Simulation summary

ZnPt2In3 (space group R3m) by DFT (PBE) -> volume per atom 21.5 A^3/atom
Hf2Si4CGe5 (space group P3m1) by PET-OMat-S (machine-learned potential) -> lowest zone-center optical phonon frequency (negative if imaginary) -41.77 cm-1
ordered W0.5Mo0.5Te2, 2D sheet, +4.8% in-plane biaxial strain by DFT (PBEsol) -> strain energy 59.61 meV/atom, avg. in-plane σ2D (tension > 0) 4.993 N/m
L12 Pt3Sn (space group Pm-3m), at a pressure of 6 GPa by LDA (VWN) -> density of states within about 0.2 eV of the Fermi energy 0.292 states/eV per atom, average Fermi velocity 3.184 10⁵ m/s
ordered Ga0.5Al0.5As0.5Sb0.5 (space group R3m), +1.5% uniaxial strain parallel to [0001] by DFT (PBE) -> volume per atom 27.0 A^3/atom
FeCrSi2 (space group P2_1), +3% [100] uniaxial strain, lateral dimensions fixed by DFT (PBEsol) -> mean nearest-neighbour distance 2.291 Å, shortest Si–neighbor distance in the first coordination shell 2.250 Å, distance from Si to its farthest first-shell neighbor 2.942 Å
Mn2OS (space group R-3m) by DFT (PBE) -> mh* (harmonic average over directions) 0.395 m_e, maximum local spin moment 4.152 Bohr magnetons
ordered LiGa0.5Al0.5O2 (space group C2/m) by DFT (PBEsol) -> E_f -2.41 eV/atom
MoReSe4 (space group P-6m2) by vdW-DF-cx -> density of states within about 0.2 eV of the Fermi energy 0.630 states/eV per atom, maximum local spin moment 0.001 Bohr magnetons
Au7Ag (space group Pmmm), +1.5% uniaxial strain along [001] by PET-MAD-S 1.6 (machine-learned potential) -> volume per atom 17.8 A^3/atom
PbFeO2 (space group P4/mmm) by DFT (PBEsol) -> magnetic moment 0.79 μ_B/atom
ordered In0.5Ga0.5P0.5As0.5 (space group R3m), (0001) in-plane biaxial strain of +2.4%, no out-of-plane cell relaxation by DFT (LDA) -> strain energy 12.53 meV/atom, mean in-plane stress (negative in compression) 3.505 GPa
InSbSeTe2, 2D sheet, at the lattice parameters of BiSbSeTe2 by DFT (PBEsol) -> mean nearest-neighbour distance 2.896 Å, separation of the outermost nuclei along the surface normal 6.821 Å, mean distance d_avg of the 6 nearest atoms from the In site 2.918 Å
ZrPCl (space group P3m1) by HSE06@PBE -> theoretical VBM–CBM gap 2.51 eV
Sr2PbTi3O9 (space group P4/mmm), (001) plane strained biaxially by +1% by DFT (r2SCAN) (remark: doubtful: the result may have an error that comes from the set-up or the analysis) -> mh* (harmonic average over directions) 1.419 m_e
ScTaC2 (space group R-3m) by PET-OMAD-S (machine-learned potential) (remark: without LO-TO splitting) -> highest Γ-point phonon frequency 715 cm-1
Bi2Te3 (space group R-3m), (0001) plane strained biaxially by -0.75% by PBE+D3(BJ) -> out-of-plane strain ε⊥ for the (0001) orientation 0.843 %
calcite CaCO3 (space group R-3c) by DFT (PBE) -> volume per atom 12.7 A^3/atom; vs expt.: volume 12.20 Å³/atom (diffraction)
CaCl2-type CaBr2 (space group Pnnm) by PBE+D3(BJ) -> static dielectric constant 7.4
fluorite-type PtIn2, at a pressure of 1 GPa by DFT (LDA) -> density of states within about 0.2 eV of the Fermi energy 0.379 states/eV per atom, average Fermi velocity 11.36 10⁵ m/s
Zn3P2 (space group Ia-3) by DFT (PBEsol) (remark: doubtful: the gap is so narrow that the bands may be inverted) -> mh* (harmonic average over directions) 0.202 m_e
Au2Cu2In3Sn (space group Pmm2), (010) plane strained biaxially by -1% by DFT (PBE) -> mean in-plane stress (negative in compression) -0.093 GPa
FeCo3Ni (space group R3m) by PET-OMat-S (machine-learned potential) -> GH 76.79 GPa, E_VRH 200.4 GPa, C11 309.4 GPa, C12 124.3 GPa, C13 81.14 GPa, C33 346.6 GPa
PtP2SnSe6 (space group C2) by rev-vdW-DF2 -> a-axis length 6.646 Å, b-axis lattice constant 11.56 Å, c 7.040 Å, calculated density 5.392 g cm⁻³, mean nearest-neighbour distance 2.306 Å, lattice angle β of the conventional cell 104.6 °